Im-3m Mo(110) on P63mc AlN(11-20) was studied in r2SCAN+rVV10, where its d_min (film–substrate) equals 2.10 Å and its interfacial dipole equals 0.863 eV.

Fd-3m LaNi2(110) on F-43m ZnS(110) was studied in r2SCAN+rVV10 with HSE06 band edges (remark: this method failed a lab check: a barrier's change between two metals on one substrate), where its ΦBn equals 1.29 eV and its ΦBp equals 2.12 eV.

Within r2SCAN+rVV10, cubic TiN(100) on a rhombohedral RbErO2(0001) substrate (remark: this method failed a lab check: work of separation) is found to have a work of separation W_sep of 0.267 J/m².

Within r2SCAN, WC-type RuB is found to have a compression modulus of 325 GPa. As measured, RuB (P-6m2) has a bulk modulus of 261 GPa (powder).

Within r2SCAN+rVV10, hexagonal TaSi2(10-10) on a zircon-type CaCrO4(100) substrate (remark: this method failed a lab check: work of separation) is found to have a work of separation W_sep of 1.80 J/m².

a hexagonal MoS2(0001)/cubic PbF2(111) heterostructure was studied in r2SCAN+rVV10 with HSE06 band edges, where its valence band offset ΔEv (positive if lower in PbF2) equals 1.78 eV and its conduction band offset ΔEc (positive if lower in PbF2) equals -2.20 eV.

Within r2SCAN+rVV10, P63/mmc Os(0001) on Pm-3m ZrRu(111) is found to have a work of separation W_sep of 4.71 J/m², a d_min (film–substrate) of 2.57 Å and an interfacial contact potential of 1.44 eV.

Within r2SCAN+rVV10, A15 W(111) on a trigonal Mg3Sb2(0001) substrate (remark: this method failed a lab check: work of separation) is found to have a work of separation W_sep of 2.80 J/m².

Within HSE06, ordered Hg0.875Cd0.125In0.125Ga1.875O4 (space group R3m, No. 160) is found to have a theoretical Eg^SOC of 2.19 eV.

Within HSE06+SOC, the InAlP (In fraction 0.625)–ZnSeTe (Te fraction 0.125) heterointerface, strained to GaAs (110) (remark: this method failed a lab check: barrier for electrons) is found to have a conduction band offset ΔEc (positive if lower in In0.625Al0.375P) of -0.101 eV.

Cd3Sr5Sb3F7 (space group P4/nmm, No. 129) was studied in r2SCAN+rVV10, where its net magnetic moment μ equals 0.00 μ_B/atom.

3C-Ag(111) on a L12 TmIn3(111) substrate, fit 3 was studied in r2SCAN+rVV10, where its work of separation W_sep equals 1.82 J/m², its d_min (film–substrate) equals 2.73 Å and its interfacial contact potential equals 0.550 eV.